In the lab, FeSb2 (Pnnm) shows a volume of 20.32 Å³/atom (diffraction). When FeSb2 (iron diantimonide) (Pnnm) is calculated with r2SCAN, the volume per atom is 21 A^3/atom.
When Hf2MoO7 (P-1) is calculated with r²SCAN+rVV10, the volume per atom is 12 A^3/atom.
When CrNbSe4 (P3m1) is calculated with r²SCAN+rVV10, the volume per atom is 22 A^3/atom.
Measurements on HgTe (F-43m) find a volume of 33.70 Å³/atom (diffraction). We ran r²SCAN+rVV10 on HgTe (mercury telluride) (P42/mnm) and found that its volume per atom is 37 A^3/atom.
We ran r2SCAN on Ga2TiO2 (Cm) and found that its volume per atom is 15 A^3/atom.
Measurements on Tl4SnS4 (P21/c) find a volume of 28.52 Å³/atom (293 K, diffraction). We ran r²SCAN+rVV10 on Tl4SnS4 (P2/m) and found that its volume per atom is 28 A^3/atom.
We ran r²SCAN+rVV10 on ZnRh2SnO6 (R3) and found that its volume per atom is 11 A^3/atom.
We ran r2SCAN on Zr2TiN4 (Pnma) (ISPIN = 1) and found that its volume per atom is 11 A^3/atom.
We ran r2SCAN on Cu2CrO5 (C2/c) and found that its volume per atom is 11 A^3/atom.
When KSbTeSe (Pbcm) is calculated with vdW-DF-cx, the volume per atom is 32 A^3/atom.
We ran r2SCAN on BaZnSb2O5 (I-4c2) and found that its volume per atom is 19 A^3/atom.
We ran r²SCAN+U on ZnVO3 (C2/c) and found that its volume per atom is 11 A^3/atom.
We ran r²SCAN+rVV10 on Ru2VO7 (P21/c) and found that its volume per atom is 11 A^3/atom.
When MnFeO3 (R3) is calculated with r2SCAN, the volume per atom is 10 A^3/atom.
We ran r²SCAN+rVV10 on Au2GeMoO6 (C2221) and found that its volume per atom is 14 A^3/atom.
We ran r²SCAN+rVV10 on Mn2TiGe (Fm-3m) and found that its volume per atom is 14 A^3/atom.